Simulation summary

Mn2Ni3Pd3 in #115; LDA; average volume per atom: 12.1 Å³/atom
Hf3O8Ti in #115, 16 GPa; PBE; average volume per atom: 10.2 Å³/atom
SrPbSn2O6 in I-42m; SCAN; reciprocal of the direction-averaged inverse hole effective mass: 1.565 m_e
GeHfNiSi in #6, +1.2% equibiaxial strain in (001); SCAN; average DOS within approximately ±0.2 eV of the Fermi level: 0.496 states/eV per atom
In2GaAlSb4 in P-4m2, +1% uniaxial strain along [001]; PBE+D3(BJ); average volume per atom: 31.8 Å³/atom
BaO6SrZr2 in #63, +0.8% equibiaxial strain in (001); r2SCAN; electron effective mass m*: 0.61 m_e
Bi3MnO6 in #159; PBE+U; a-axis lattice constant: 7.699 Å; c-axis length: 6.143 Å
rutile F2Fe in #136; MACE-MPA-0 (machine-learned potential) (remark: not the ground state); average volume per atom: 12.9 Å³/atom; vs lab value: volume 12.16 Å³/atom (diffraction)
laitakarite (Bi4Se3) in R-3m, +2% biaxial strain in the (11-20) plane; GFN1-xTB (tight binding); elastic strain energy: 7.718 meV per atom; average in-plane stress (tensile positive): 2.021 GPa
MoN4Nb2Zr in #10, -1.6% [010] uniaxial strain; PBEsol; a-axis lattice constant: 5.092 Å; length of lattice vector b: 2.883 Å; c-axis length: 5.809 Å; calculated density: 8.354 g cm⁻³; average nearest-neighbor distance: 2.194 Å; minimum distance from N to its nearest neighbors: 2.163 Å
CoK2O4Ti in #25; PBEsol; ΔEf: -1.80 eV atom⁻¹
antifluorite Li2O, 8 GPa; r2SCAN; average volume per atom: 7.4 Å³/atom; vs lab value: Li2O (Fm-3m) at ambient pressure: volume 8.19 Å³/atom (diffraction)
AlCu in #187, -1% [1-100] uniaxial strain; EAM (force field); average volume per atom: 12.8 Å³/atom; vs lab value: unstrained AlCu (C2/m): volume 14.03 Å³/atom (diffraction)
cubic Na3SbSe4 in I-43m, -2.4% biaxial strain in the (001) plane; PBE; average volume per atom: 26.3 Å³/atom; vs lab value: unstrained Na3SbSe4 (I-43m): volume 26.38 Å³/atom (diffraction)
Al2BGaN4 in #156, 9 GPa; PBEsol; a-axis lattice constant: 2.973 Å; c-axis length: 9.659 Å; calculated density: 4.280 g cm⁻³; average nearest-neighbor distance: 1.751 Å; minimum distance from Ga to its nearest neighbors: 1.871 Å; distance from gallium to the furthest atom in its first coordination sphere: 1.908 Å
AsGa2P in #31, -1% equibiaxial strain in (001); PBEsol (remark: without LO-TO splitting); highest Γ-point phonon frequency: 370 cm⁻¹
AsCe2N in #156, in the Y2NAs lattice; PBEsol (remark: doubtful); average DOS within approximately ±0.2 eV of the Fermi level: 1.980 states/eV per atom
Ga3N4Y in #7; GLLB-SC (remark: doubtful); reciprocal of the direction-averaged inverse hole effective mass: 0.651 m_e
HfTaNbN3 in Imm2; PBE; average DOS within approximately ±0.2 eV of the Fermi level: 0.327 states/eV per atom
2H-CSi in #186; PBE; electron effective mass m*: 0.36 m_e; vs lab value: CSi (α, wurtzite, P63mc): electron mass 0.6 m_e
Ge4Ni3Pt in #65; PBEsol; average DOS within approximately ±0.2 eV of the Fermi level: 0.494 states/eV per atom
AlCo6Ta in #187; MACE-MPA-0 (machine-learned potential); bulk modulus B0: 197 GPa
HfSe2, sheet, +0.8% equibiaxial in-plane strain; PBE; calculated Eg: 0.78 eV
Si3TaV4 in #140; PET-OMAD-S (machine-learned potential); ΔEf: -0.55 eV atom⁻¹
Hf2N5Ti2Zr in #44, +2% equibiaxial strain in (001); PBEsol; average DOS within approximately ±0.2 eV of the Fermi level: 0.371 states/eV per atom; elastic strain energy: 13.79 meV per atom; average in-plane stress (tensile positive): 10.07 GPa
Hf3Zr2C2N3 in Cm, -1.5% biaxial strain in the (100) plane; PBE; distance from zirconium to the furthest atom in its first coordination sphere: 2.342 Å; relative change in the (100) interplanar spacing: 0.879 %
Al3InN4 in P63mc, +3% biaxial strain in the (0001) plane; HSE06@PBE; calculated Eg: 3.53 eV
Cr3Si-type AlNb3, +0.5% [110] uniaxial strain; PBE (remark: doubtful: the cells may differ in a second way, such as a distortion that only some of them made, so their differences needn't come from the stated change); average DOS within approximately ±0.2 eV of the Fermi level: 1.456 states/eV per atom; elastic strain energy: -1.702 meV per atom; σ (uniaxial, tension positive): -0.832 GPa
α-Ti in P63/mmc, +3% uniaxial strain along [11-20]; MEAM (force field); elastic strain energy: 5.499 meV per atom; σ (uniaxial, tension positive): 3.309 GPa
NbO4Ru in #65, +2% equibiaxial strain in (001); PBEsol; magnetization M: 0.15 μ_B/atom
CdMg2O4Zn in #123, -1.5% equibiaxial strain in (100); WC; average volume per atom: 10.5 Å³/atom
AlBN2 in C2/m; rev-vdW-DF2; average volume per atom: 10.9 Å³/atom